First-principles data

MGGAC gives γ-silicon nitride (Fd-3m, No. 227) (+3% biaxial strain in the (111) plane) a calculated minimum direct energy gap of 3.683 eV. As measured, unstrained Si3N4 (Fd-3m) has a band gap of 4.85 eV (powder, soft X-ray emission and absorption).
AM05 predicts that lanthanum hafnate (Fd-3m, No. 227) (on the lattice of Lu2Hf2O7) has a calculated minimum direct energy gap of 4.288 eV.